First-principles data

[PBEsol] Mo2WN3 (P-6m2), uniaxial [0001] strain of -3%, laterally clamped (remark: doubtful): strain energy E_s = 25.18 meV per atom
[PBEsol] cubic Laves phase Pt2Gd: formation energy per atom = -1.11 eV/atom [expt.: formation enthalpy -299.9 kJ/mol (powder, direct synthesis calorimetry)]
[PBE+D3] In6PAs3Sb2 (P3m1), -3.6% biaxial strain in the (0001) plane: calculated energy band gap = 0.00 eV
[PBE+D3(BJ)] MoReS4 (P-6m2), at 1 GPa: cell parameter a = 3.125 angstrom, c = 11.81 angstrom, volumetric mass density = 6.823 g/cm^3, average nearest-neighbor distance = 2.395 angstrom
[PET-MAD-S 1.6+D3(BJ) (machine-learned potential)] CsRbMg2Cl6 (P-6m2): formation energy per atom = -2.33 eV/atom
[PBE] orthorhombic NiMnGe (Pnma): magnetization M = 0.99 μ_B/atom
[PBE] Cd3ZnSe4 (P21), +0.5% uniaxial strain along [001]: calculated minimum vertical band gap = 0.826 eV
[GFN1-xTB (tight binding)] AlGaIn2N4 (Aem2): relative energy E_rel (reference: I-4 ordering) = 8.064 meV per atom
[PBE] WO3 (Pm-3m), -2% uniaxial strain along [001]: strain energy E_s = 11.63 meV per atom, σ (uniaxial, tension positive) = -13.36 GPa
[optB86b-vdW] Pb2ZrTiO6 (Pmm2), +1.5% uniaxial strain along [100] (remark: doubtful): average electron effective mass = 1.04 m₀
[PBEsol] PbAl2BaO6 (P4/mmm), under 1.5 GPa pressure: density of states within about 0.2 eV of the Fermi energy = 0.518 states/eV per atom
[MACE-MPA-0 (machine-learned potential)] CrCoTa (P3m1): bulk modulus B_0 = 190 GPa